Simulation summary

Crystal, Space group, Case, Functional, Bulk modulus [GPa], lab value
KBa3, #225, -, GGA-PBEsol, 7, -
ZnSe (zinc selenide), #225, -, GGA-PBEsol, 84, "ZnSe (zincblende, F-43m): bulk modulus 62 GPa (ultrasonic)"
GaP (gallium phosphide), -, -, GGA-PBEsol, 85, bulk modulus 89 GPa (cubic)
Li2CN2 (lithium cyanamide), #139, -, GGA-PBEsol, 52, -
zinc-blende CdTe, F-43m, +2.4% biaxial strain in the (001) plane, GGA-PBEsol, 39, "unstrained CdTe (zincblende, F-43m): bulk modulus 42 GPa"
CaO (calcium oxide), -, -, GGA-PBEsol, 116, "bulk modulus 112 GPa (298 K, isothermal)"
BaAlGeH, P3m1, at 8 GPa, GGA-PBEsol, 81, -
RbInTe2, #140, -, PET-OMAD-S (machine-learned potential), 14, -
Sr2PbO3, #71, -, GGA-PBEsol, 76, -
V2C (divanadium carbide), #164, -, GGA-PBEsol, 238, -
rock-salt titanium carbide, -, -, GGA-PBE, 253, "bulk modulus 247 GPa (initial value from lattice parameter compression, shock-based marker pressure scale, high-pressure X-ray diffraction)"
wolframite indium tantalate, -, -, PET-OMAD-S (machine-learned potential), 175, "bulk modulus 179 GPa (powder, X-ray diffraction under pressure)"